Computed values

According to GGA-PBEsol, L12 ZrIr3 has a density of states within about 0.2 eV of the Fermi energy of 0.690 states/eV per atom, a mean magnitude of the group velocity on the Fermi surface of 5.189 10⁵ m/s, a Voigt–Reuss–Hill shear modulus of 167.7 GPa, a Young's modulus (Voigt–Reuss–Hill average) of 424.0 GPa, a C11 of 448.1 GPa and a C12 of 225.8 GPa.

According to PET-OMAD-S (machine-learned potential), cubic antiperovskite Ca3NSb has an atomic volume of 22.1 Å3/atom. In the lab, Ca3NSb (Pm-3m) shows a volume of 22.87 Å³/atom (diffraction).

At the GGA-PBEsol level, tetragonal Ge3Si in #115 (+3% (001) biaxial strain) shows a Debye characteristic temperature from elastic data of 381.9 K.

According to DFT-LDA, NbRuPtTi in P4mm has a formation energy of -0.59 eV per atom.

According to DFT-LDA, rhombohedral NaAs3 in #166 has a formation energy of 0.39 eV per atom.

At the PET-MAD-S 1.6 (machine-learned potential) level, antifluorite Sr2Si shows a directionally averaged lattice thermal conductivity κ_L at room temperature of 6.752 W/(m·K) and an isotopically pure lattice thermal conductivity κ_pure at room temperature, averaged over x, y and z of 6.805 W/(m·K).

At the HSE06@PBE level, antifluorite Li2S in Fm-3m shows a calculated E_g of 4.30 eV.

According to HSE, anatase TiO2 in I41/amd has a calculated minimum direct energy gap of 3.910 eV. As measured, it has a smallest direct gap of 3.5 eV (anatase).

At the PBEsol on HSE06 bands + SOC level, tetragonal AlBP2 in #115 shows a directionally averaged electron mobility at room temperature of 250.1 cm²/Vs, a basal-plane electron mobility at room temperature of 220.1 cm²/Vs, a μ_e,∥c (300 K) of 310.3 cm²/Vs, an electron mobility μ_e in the loading direction at room temperature of 220.1 cm²/Vs, an average electron mobility perpendicular to the stress at room temperature of 265.2 cm²/Vs and a hole mobility in the ab plane at room temperature of 405.0 cm²/Vs.

According to r²SCAN, cubic La3ScN in #221 has a formation energy of -0.57 eV per atom.

At the DFT-LDA level, L21 HfPd2Al (pressure: 16 GPa) shows a density of states within about 0.2 eV of the Fermi energy of 0.562 states/eV per atom and a mean magnitude of the group velocity on the Fermi surface of 4.609 10⁵ m/s.

According to GGA-PBE, B2 CoAl (pressure: 12 GPa) (remark: without LO-TO splitting) has a maximum zone-center phonon frequency (no LO-TO splitting) of 363 1/cm.

At the PET-OMAD-S (machine-learned potential) level, Au in Im-3m shows a C11 of 155.9 GPa, a C12 of 169.2 GPa, a C44 of 57.31 GPa and a highest Γ-point phonon frequency of the simulation cell of 155.5 1/cm.

According to GGA-PBEsol, rocksalt SrS in #225 (pressure: 4 GPa) has an atomic volume of 25.0 Å3/atom. Experiment gives SrS (Fm-3m) at ambient pressure a volume of 27.27 Å³/atom (diffraction).

According to r²SCAN, hexagonal YAgSn in #186 (remark: doubtful) has a phonon-induced electrical resistivity parallel to the basal plane at room temperature of 25.06 μΩ·cm, a ρ_c (phonon-limited, 300 K) of 70.36 μΩ·cm, an electron-phonon coupling strength λ of 0.078 and a mean free path l_e of conduction electrons at room temperature of 28.68 nm.

At the GW (G0W0 from PBEsol) level, half-Heusler YNiSb shows a calculated E_g of 0.83 eV.

At the optB88-vdW level, LiCdP in F-43m (on the lattice of LiZnP) (remark: without LO-TO splitting) shows a maximum zone-center phonon frequency (no LO-TO splitting) of 373 1/cm.

At the PET-OMAD-S+D3(BJ) (machine-learned potential) level, B4 ZnO (ε_[0001] = +1%, uniaxial) shows a directionally averaged lattice thermal conductivity κ_L at room temperature of 43.43 W/(m·K), a basal-plane (⊥ c) lattice thermal conductivity at room temperature of 40.15 W/(m·K), a κ_ph ∥ c at room temperature of 49.99 W/(m·K) and an isotopically pure lattice thermal conductivity κ_pure at room temperature, averaged over x, y and z of 48.24 W/(m·K). In experiments on unstrained ZnO (P63mc), the thermal conductivity is 0.6 W/(cm K) and the thermal conductivity is 55 W/(m K) (along c, 295 K, time-domain thermoreflectance). In experiments on unstrained ZnO (wurtzite, P63mc), the thermal conductivity is 60 W/(m K) (in the basal plane).

According to GGA-PBEsol, rutile-type IrO2 (-1.5% (100) biaxial strain) has an electron-phonon coupling strength λ of 0.162 and a mean free path l_e of conduction electrons at room temperature of 15.75 nm.

According to GGA-PBEsol, hexagonal CdS in #194 has an aggregate shear-wave velocity V_S of 1.636 km s⁻¹ and a Debye characteristic temperature from elastic data of 203.0 K. In experiments on CdS (P63mc), the Debye temperature is 215 K (from elastic constants, low-temperature limit, T = 0). In experiments on CdS (hexagonal, point group 6mm, P63mc), the transverse speed of sound is 1800 m/s (single crystal, shear mode).

According to PET-OMAD-S (machine-learned potential), trigonal In3STe2 in #164 has an atomic volume of 26.6 Å3/atom.

At the r²SCAN level, rocksalt TiN in #225 shows a density of states within about 0.4 eV of the Fermi energy of 0.392 states/eV per atom.

At the MACE-MPA-0 (machine-learned potential) level, orthorhombic In2GaN3 in #71 shows a lowest zone-center optical phonon frequency (negative if imaginary) of -156.5 1/cm.

At the GGA-PBEsol level, LaMo2B2 in I4/mmm shows a calculated E_g of 0.00 eV.

According to GGA-PBEsol, rhombohedral CdZrO3 in #148 (remark: without LO-TO splitting) has a maximum zone-center phonon frequency (no LO-TO splitting) of 630 1/cm.

According to GGA-PBEsol, hexagonal HfZrNb2N4 in #187 (lattice parameters set to HfTaNb2N4 values) has an intrinsic resistivity at 300 K of 21.4 μΩ·cm.

According to GGA-PBE, cubic Cs3KI4 in #221 has an isotropic aggregate V_P of 2.057 km s⁻¹, an aggregate shear-wave velocity V_S of 1.121 km s⁻¹ and a Debye characteristic temperature from elastic data of 96.33 K.

At the r²SCAN level, Ti2CuAl in P4/mmm shows a direction-averaged ρλ of 12.26 10⁻¹⁶ Ω m², a ρλ figure of merit for basal-plane transport of 10.05 10⁻¹⁶ Ω m², a (ρλ)_c of 21.90 10⁻¹⁶ Ω m², a Hill-averaged Poisson ratio of 0.302, an isotropic aggregate V_P of 6.367 km s⁻¹ and an aggregate shear-wave velocity V_S of 3.394 km s⁻¹.

According to DFT-LDA, wurtzite AlN (-1% (0001) biaxial strain) has a calculated minimum direct energy gap of 4.579 eV. In experiments on unstrained AlN (P63mc), the band gap is 5.9 eV.

According to GGA-PBEsol, 3R-CaSi2 in #166 (ε_[11-20] = -1.2%, uniaxial) (remark: doubtful: the k-mesh, or the interpolation on it, may be too coarse) has an electron-phonon coupling strength λ of 0.159.

At the HSE level, NaTaN2 in R-3m shows a calculated minimum direct energy gap of 2.860 eV.

At the BLYP level, tetragonal NiPtAl in #107 shows an atomic volume of 14.0 Å3/atom.